Simulation summary

DFT (PBEsol) gives Au12Sn3Sb (space group Pmm2) a volume of 19 Å³/atom.
DFT (PBEsol) gives Au<sub>3</sub>Cu intermetallic (space group Pm-3m, no. 221) (+2% uniaxial strain along [001]) a volume of 16 Å³/atom. Experiment gives unstrained Au3Cu (Pm-3m) a volume of 17.07 Å³/atom (diffraction).
PET-OMAD-S (machine-learned potential) gives zinc blende Sn<sub>0.5</sub>Ge<sub>0.5</sub> a volume of 29 Å³/atom.
Tersoff (force field) predicts that ordered Ge<sub>0.3</sub>Si<sub>0.7</sub> (space group Cm, no. 8) (-2.4% uniaxial strain along [010]) has a volume of 21 Å³/atom.
rigid-ion Morse (force field) gives ZrO2 (space group Pca21) a volume of 11 Å³/atom. In experiments on it, the volume is 11.28 Å³/atom (diffraction).
DFT (PBEsol) gives HfTiO4 (space group C2/m) a volume of 13 Å³/atom.
r2SCAN meta-GGA gives the sodium platinum oxide Na<sub>2</sub>PtO<sub>2</sub> (space group Immm, no. 71) (+0.5% uniaxial strain along [001]) a volume of 14 Å³/atom. Measurements on unstrained Na2PtO2 (Immm) find a volume of 13.71 Å³/atom (diffraction).
MACE-MPA-0 (machine-learned potential) gives GeIrPdSi (space group Pm, no. 6) a volume of 15 Å³/atom.